| crystal | symmetry | case | method | remark | result | expt. |
|---|---|---|---|---|---|---|
| Heusler Co$_{2}$FeIn | - | - | PBEsol | doubtful | N(E) within ~0.2 eV of E$_{F}$ 0.341 states/eV per atom; electron spin polarization in an energy window around E$_{F}$ 23.59 % | - |
| zeta-Nb$_{4}$C$_{3}$ | - | - | PBE | - | N(E) within ~0.2 eV of E$_{F}$ 0.389 states/eV per atom | - |
| In2Sb2PAs3 | Pmm2 | - | PBEsol | - | N(E) within ~0.2 eV of E$_{F}$ 0.280 states/eV per atom | - |
| ε-Ti2N | P42/mnm | -2.4% biaxial strain in the (001) plane, other dimensions held | PBE | - | N(E) within ~0.2 eV of E$_{F}$ 0.483 states/eV per atom; strain energy 25.16 meV/atom; average of the two in-plane principal stresses (tension taken as positive) -13.44 GPa | - |
| tetragonal CaGaN | P4/nmm | (001) in-plane biaxial strain of +1.6% | PBEsol | - | N(E) within ~0.2 eV of E$_{F}$ 0.147 states/eV per atom; strain energy 3.957 meV/atom; average of the two in-plane principal stresses (tension taken as positive) 2.581 GPa | - |
| LiPbAs | P42/mmc | - | r2SCAN | - | N(E) within ~0.2 eV of E$_{F}$ 0.180 states/eV per atom | - |
| rutile VO2 | P42/mnm | -2.4% uniaxial strain along [001] | PBEsol | - | N(E) within ~0.2 eV of E$_{F}$ 0.542 states/eV per atom; electron spin polarization in an energy window around E$_{F}$ 74.27 %; largest atomic spin magnetic moment 0.868 μB; strain energy 6.423 meV/atom; uniaxial normal stress (compression negative) -8.470 GPa | - |
| tetragonal PbVO$_{2}$S | P4/mmm | external pressure of 9 GPa | PBE | - | N(E) within ~0.2 eV of E$_{F}$ 0.367 states/eV per atom; electron spin polarization in an energy window around E$_{F}$ 57.12 %; largest atomic spin magnetic moment 0.946 μB | - |
| tetragonal HfNbC$_{2}$ | P4/mmm | - | PBEsol | - | N(E) within ~0.2 eV of E$_{F}$ 0.297 states/eV per atom; Fermi-surface average of v$_{F}$ 7.097 10⁵ m/s; modulus of rigidity (Hill average) 207.3 GPa; VRH-averaged elastic modulus E 501.7 GPa; elastic stiffness constant C$_{11}$ 549.2 GPa; elastic stiffness constant C$_{12}$ 193.1 GPa | - |
| hexagonal titanium monoantimonide (TiSb) | P6$_{3}$/mmc | starting from the wurtzite structure | SCAN | - | N(E) within ~0.2 eV of E$_{F}$ 1.351 states/eV per atom; Fermi-surface average of v$_{F}$ 2.122 10⁵ m/s | - |
| zinc-blende NbN | F-43m | - | PBEsol | - | N(E) within ~0.2 eV of E$_{F}$ 0.673 states/eV per atom; Fermi-surface average of v$_{F}$ 3.739 10⁵ m/s; ΔE relative to the B1 phase 332.8 meV/atom | - |
| tetragonal WMoSi$_{4}$ | P4/mmm | uniaxial [110] strain of +2%, laterally clamped | PBE | - | N(E) within ~0.2 eV of E$_{F}$ 0.085 states/eV per atom | - |
| cubic LiRhPtBi | F-43m | external pressure of 3 GPa | PBEsol | doubtful: the average over energy may be far from the value at the Fermi level itself, and can even change the other way | N(E) within ~0.2 eV of E$_{F}$ 0.879 states/eV per atom | - |
| BaMn2Sb2 | I4/mmm | +2.4% uniaxial strain along [110], other dimensions held | PBEsol | not the ground state | N(E) within ~0.2 eV of E$_{F}$ 0.877 states/eV per atom; electron spin polarization in an energy window around E$_{F}$ -42.51 %; largest atomic spin magnetic moment 3.432 μB; strain energy 3.195 meV/atom; uniaxial normal stress (compression negative) 1.715 GPa | BaMn2Sb2 (I4/mmm): ordered moment 3.83 μB (for Mn, at 6 K, by neutron diffraction, on a single crystal) |
| orthorhombic RuNiAl$_{2}$ | Cmmm | under uniaxial strain of +3% in the [100] direction | r2SCAN | - | N(E) within ~0.2 eV of E$_{F}$ 0.227 states/eV per atom | - |
| AuCuAl4 | I422 | -1% uniaxial strain along [001] | PW91 | - | N(E) within ~0.2 eV of E$_{F}$ 0.329 states/eV per atom | - |
| AgIn | P4/mmm | +3% biaxial strain in the (110) plane | r2SCAN | - | N(E) within ~0.2 eV of E$_{F}$ 0.332 states/eV per atom; Fermi-surface average of v$_{F}$ 12.42 10⁵ m/s; strain energy 9.500 meV/atom; average of the two in-plane principal stresses (tension taken as positive) 2.149 GPa | - |
| fcc nickel | - | - | PBE+SOC | - | N(E) within ~0.2 eV of E$_{F}$ 1.671 states/eV per atom; Fermi-surface average of v$_{F}$ 2.769 10⁵ m/s; largest atomic spin magnetic moment 0.670 μB | ordered moment 0.6 μB (for Ni, reduced to saturation at 0 K) |
| hexagonal molybdenum phosphide | - | - | BLYP | - | N(E) within ~0.2 eV of E$_{F}$ 0.454 states/eV per atom; Fermi-surface average of v$_{F}$ 5.422 10⁵ m/s | - |
| monoclinic MoReC$_{2}$Te$_{2}$ | P2/m | - | LDA (VWN) | - | N(E) within ~0.2 eV of E$_{F}$ 0.474 states/eV per atom | - |
| orthorhombic K$_{2}$Au$_{3}$ | Immm | (001) in-plane biaxial strain of +3.6% | r²SCAN+D3(BJ) | - | N(E) within ~0.2 eV of E$_{F}$ 0.196 states/eV per atom | - |
| Co4GeBi | P-6m2 | - | LDA | - | N(E) within ~0.2 eV of E$_{F}$ 1.210 states/eV per atom; largest atomic spin magnetic moment 0.000 μB | - |
| cubic LaHg$_{3}$ | Pm-3m | - | r2SCAN | - | N(E) within ~0.2 eV of E$_{F}$ 1.046 states/eV per atom; Fermi-surface average of v$_{F}$ 4.253 10⁵ m/s | - |
| trigonal CoNiPBr | P3m1 | - | LDA | doubtful | N(E) within ~0.2 eV of E$_{F}$ 0.601 states/eV per atom; electron spin polarization in an energy window around E$_{F}$ -29.68 % | - |
| Co2NiSi6 | P-3m1 | - | PBE | - | N(E) within ~0.2 eV of E$_{F}$ 0.222 states/eV per atom | - |
| Nb5C2N3 | R-3m | +2.4% biaxial strain in the (0001) plane | PBE | - | N(E) within ~0.2 eV of E$_{F}$ 0.437 states/eV per atom | - |
| cubic selenium (Se) | Pm-3m | - | LDA | - | N(E) within ~0.2 eV of E$_{F}$ 0.480 states/eV per atom; Fermi-surface average of v$_{F}$ 16.41 10⁵ m/s | - |
| tetragonal copper(II) oxide (CuO) | P4$_{2}$/mmc | under uniaxial strain of -1.2% in the [001] direction | PBE | - | N(E) within ~0.2 eV of E$_{F}$ 0.546 states/eV per atom; Fermi-surface average of v$_{F}$ 3.038 10⁵ m/s; strain energy 1.256 meV/atom; uniaxial normal stress (compression negative) -2.765 GPa | - |
| tetragonal Sn$_{2}$STe | P4/nmm | external pressure of 3 GPa | r2SCAN | doubtful | N(E) within ~0.2 eV of E$_{F}$ 0.063 states/eV per atom | - |
| rhombohedral RuCoSi$_{4}$ | R-3m | - | PBEsol | - | N(E) within ~0.2 eV of E$_{F}$ 0.343 states/eV per atom | - |
| TlAsGe2N4 | I-4 | - | SCAN | - | N(E) within ~0.2 eV of E$_{F}$ 0.676 states/eV per atom | - |
| orthorhombic LuGaSn | Imma | - | r²SCAN+rVV10 | - | N(E) within ~0.2 eV of E$_{F}$ 0.466 states/eV per atom | - |